DFT results

DFT (r2SCAN) run on Fe3Co10Pt (#156), +2% isotropic strain within the (0001) plane finished: theoretical band gap = 0.00 eV
r2SCANh run on PbSnSSe (#160), -1.6% isotropic strain within the (0001) plane finished: theoretical band gap = 0.00 eV
DFT (LDA) run on bismuth telluride (#166), +2% isotropic strain within the (0001) plane (remark: doubtful: the gap is so narrow that the bands may be crossed or inverted) finished: theoretical band gap = 0.09 eV [experiment: unstrained Bi2Te3 (rhombohedral, R-3m): band gap = 0.14 eV (ceramic, 300 K, FTIR optical absorption)]
HSE06@PBE run on Pb2AlNbO6 (#123) finished: theoretical band gap = 2.28 eV
PBE0 run on B6N5P (#187), at 4 gigapascals finished: theoretical band gap = 0.87 eV
PBE0@PBE run on wurtzite AlN (P63mc), +2% biaxial strain in the (0001) plane finished: theoretical band gap = 5.81 eV [experiment: unstrained AlN (2H, P63mc): band gap = 6.2 eV (direct)]
DFT (LDA) run on zinc blende germanium carbide (#216), -1.5% isotropic strain within the (110) plane finished: theoretical band gap = 1.37 eV
hybrid DFT (HSE06) run on GeHf2N4 (#11) finished: theoretical band gap = 2.72 eV
DFT-PBEsol run on HfGeTiSiO8 (#119), at 10 gigapascals finished: theoretical band gap = 1.52 eV
PBE+D3 run on CaMg2Sb2 (P-3m1), +1% uniaxial strain along [11-20], other dimensions held finished: theoretical band gap = 0.76 eV
HSE06@PBE run on MgZnO2 (Pm), +2% biaxial strain in the (010) plane, other dimensions held finished: theoretical band gap = 3.37 eV [experiment: Mg0.5Zn0.5O (alloy): band gap = 4.5 eV (film)]
hybrid DFT (HSE06) run on Cu3NbSe2S2 (#35), -0.5% isotropic strain within the (001) plane finished: theoretical band gap = 2.38 eV
HSE03 run on Cu4ClI3 (#8) finished: theoretical band gap = 2.10 eV
DFT (r2SCAN) run on hexagonal diplatinum silicide, at 5 gigapascals finished: theoretical band gap = 0.00 eV
PBE0 run on GaB3N2P2 (Amm2), at 4.5 GPa finished: theoretical band gap = 1.21 eV
DFT (r2SCAN) run on LuYAl2O6 (#123), at 20 gigapascals finished: theoretical band gap = 3.59 eV